At the r2SCAN+D3(BJ) level, SO₃ (P2₁/c) shows a unit cell dimension a of 6.098 angstrom, a b-axis lattice constant of 4.045 angstrom, a cell parameter along the c axis of 8.959 angstrom, a density ρ of 2.560 g/cm³, an average distance from each atom to its closest neighbor of 1.463 angstrom and an angle between the a and c axes of the conventional cell of 110.0 deg. Measurements on it find a = 6.2, b = 4.06, c = 9.31 Å (X-ray diffraction, on the paper's own axes) and a density of 2.42 g/cm³ (asbestos-like form).
According to r²SCAN, Ge4AsP3 (I4mm) has a unit cell dimension a of 5.065 angstrom, a cell parameter along the c axis of 11.52 angstrom, a density ρ of 5.151 g/cm³, an average distance from each atom to its closest neighbor of 2.404 angstrom, a shortest As–X distance (X in the first shell) of 2.472 angstrom and a longest As–X distance (X = first-shell neighbor) of 2.589 angstrom.
At the r²SCAN level, GeSi5 (I-4m2) (-3% uniaxial strain along [110]) shows a unit cell dimension a of 3.831 angstrom, a cell parameter along the c axis of 16.55 angstrom, a density ρ of 2.916 g/cm³, an average distance from each atom to its closest neighbor of 2.354 angstrom, a shortest Ge–X distance (X in the first shell) of 2.381 angstrom and a longest Ge–X distance (X = first-shell neighbor) of 2.381 angstrom.
According to HSE06, NaLa₂TlTe₄ (P2/m) has a unit cell dimension a of 8.056 angstrom, a b-axis lattice constant of 4.652 angstrom, a cell parameter along the c axis of 8.314 angstrom, a density ρ of 5.723 g/cm³, an average distance from each atom to its closest neighbor of 3.276 angstrom and an angle between the a and c axes of the conventional cell of 108.9 deg.
At the HSE06 level, MgZn4Se2Te3 (R3m) (-2% uniaxial strain along [1-100]) shows a unit cell dimension a of 4.200 angstrom, a cell parameter along the c axis of 52.73 angstrom, a density ρ of 5.043 g/cm³, an average distance from each atom to its closest neighbor of 2.562 angstrom, a shortest Mg–X distance (X in the first shell) of 2.704 angstrom and a longest Mg–X distance (X = first-shell neighbor) of 2.793 angstrom.
According to r²SCAN, SrRhGe₂Si (I4mm) has a unit cell dimension a of 4.423 angstrom, a cell parameter along the c axis of 9.936 angstrom, a density ρ of 6.216 g/cm³ and an average distance from each atom to its closest neighbor of 2.577 angstrom.
According to HSE06, Pb₄Cd₂Se₅Te (P3̄m1) (+1.5% biaxial strain in the (0001) plane) has a unit cell dimension a of 4.359 angstrom, a cell parameter along the c axis of 20.71 angstrom, a density ρ of 7.681 g/cm³, an average distance from each atom to its closest neighbor of 3.028 angstrom, a shortest Te–X distance (X in the first shell) of 3.050 angstrom and a longest Te–X distance (X = first-shell neighbor) of 3.050 angstrom.
According to r²SCAN, GaAl₄N₂P₃ (I4̄m2) (-3.6% biaxial strain in the (001) plane) has a unit cell dimension a of 3.449 angstrom, a cell parameter along the c axis of 25.59 angstrom, a density ρ of 3.259 g/cm³, an average distance from each atom to its closest neighbor of 2.094 angstrom, a shortest Ga–X distance (X in the first shell) of 2.266 angstrom and a longest Ga–X distance (X = first-shell neighbor) of 2.266 angstrom.
At the r²SCAN level, BeAu₂ (I4/mmm) shows a unit cell dimension a of 2.890 angstrom, a cell parameter along the c axis of 10.30 angstrom, a density ρ of 15.55 g/cm³ and an average distance from each atom to its closest neighbor of 2.511 angstrom.
According to r2SCAN+D3(BJ), PtSnTe3S (P3m1) (+0.5% uniaxial strain along [11-20]) has a unit cell dimension a of 4.000 angstrom, a cell parameter along the c axis of 11.32 angstrom, a density ρ of 7.685 g/cm³, an average distance from each atom to its closest neighbor of 2.726 angstrom, a shortest S–X distance (X in the first shell) of 2.701 angstrom and a longest S–X distance (X = first-shell neighbor) of 2.707 angstrom.
At the r²SCAN level, TiWCoCu (Pmmm) (-1% uniaxial strain along [001]) shows a unit cell dimension a of 3.589 angstrom, a b-axis lattice constant of 3.757 angstrom, a cell parameter along the c axis of 3.894 angstrom, a density ρ of 11.20 g/cm³, an average distance from each atom to its closest neighbor of 2.598 angstrom and a shortest Ti–X distance (X in the first shell) of 2.598 angstrom.
At the r2SCAN+D3(BJ) level, alpha-Bi₂SeO₅ shows a unit cell dimension a of 11.36 angstrom, a b-axis lattice constant of 16.27 angstrom, a cell parameter along the c axis of 5.480 angstrom, a density ρ of 7.567 g/cm³, an average distance from each atom to its closest neighbor of 1.928 angstrom and a shortest Se–X distance (X in the first shell) of 1.696 angstrom. In experiments on it, a = 11.425, b = 16.244, c = 5.487 Å (293 K, diffraction, on the paper's own axes).